La1 Pd1 Rh1 Y1 [Amm2, No. 38] | hybrid DFT (HSE06) | calculated band gap 0.00 eV
B4Se4ClF3 [Amm2] | r2SCAN+D4 | calculated band gap 2.40 eV
Pd2 Ta1 Ti1 [P4mm, No. 99] | vdW-DF3-opt1 | formation energy from the elements -0.48 eV per atom
Al4 Ti2 Y1 [I4/mmm, No. 139] | DFT (r2SCAN) | mean density of states in a window of roughly ±0.2 eV centred on E$_F$ 0.894 states/eV per atom
Al1 Cu1 S4 Sn1 [I-4, No. 82] | HISS | cell volume per atom 21.9 Å^3/atom
WZrTi2N4 [Pmm2] | hybrid DFT (HSE06) | mean density of states in a window of roughly ±0.2 eV centred on E$_F$ 0.315 states/eV per atom
hcp Cd [P63/mmc] | DFT-PBEsol (remark: doubtful: it relaxed to a cell whose proportions differ from the given one's by over 8%) | cell volume per atom 20.7 Å^3/atom; vs expt.: volume = 21.59 Å³/atom (diffraction)
rhombohedral Sb, -1% equibiaxial strain in (11-20) | DFT (r2SCAN) | ΔE vs. the undeformed cell 1.458 meV per atom | direction-averaged in-plane stress σ$_{ip}$ (positive for tension) -0.754 GPa
Lu2TaNbSe8 [C2] | hybrid DFT (HSE06) | cell volume per atom 24.2 Å^3/atom
Ca4Au4As3P [Fmm2] | DFT (r2SCAN) | mean P–neighbor distance (3 nearest neighbors) 2.399 Å
ordered WSi$_{0.5}$Ge$_{0.5}$ [Cmmm, No. 65] | hybrid DFT (HSE06) | calculated band gap 0.00 eV
S7 Se1 W3 Zr1 [P3m1, No. 156] | r2SCAN+rVV10+SOC | formation energy from the elements -0.85 eV per atom
Ga7 N1 Sb6 [I-4m2, No. 119] | DFT (r2SCAN) | D$_{calc}$ 5.683 g/cc | mean NN distance 2.536 Å | a 4.188 Å | cell parameter along the c axis 41.07 Å | average of the 4 shortest interatomic distances from the Sb site 2.621 Å
Hg4 Se2 Te3 Zn1 [Imm2, No. 44], shear strain of +3% between the [001] and [010] directions | DFT-PBEsol | min. optical phonon freq. at Γ (imag. as negative) 14.87 1/cm
Hf1 Hg1 I6 [R-3, No. 148] | DFT-PBEsol | D$_{calc}$ 6.509 g/cc | mean NN distance 2.843 Å | a 7.167 Å | cell parameter along the c axis 19.62 Å | average of the 2 shortest interatomic distances from the I site 2.916 Å
O6 S1 Sr1 Te1 [R3, No. 146] | MACE-MPA-0+D3(BJ) (machine-learned potential) | bulk modulus B$_0$ 15 GPa